Benchmark for RbSbF6 (R-3)

Lattice constant a. Calculations give 7.616 Å with r2SCAN and 7.684 Å with PBEsol. Experiment gives 7.67 Å (single crystal, single-crystal X-ray diffraction).

Lattice constant c. Calculations give 7.74 Å with PBEsol and 7.702 Å with r2SCAN. In the lab it is 7.861 Å (single crystal, single-crystal X-ray diffraction).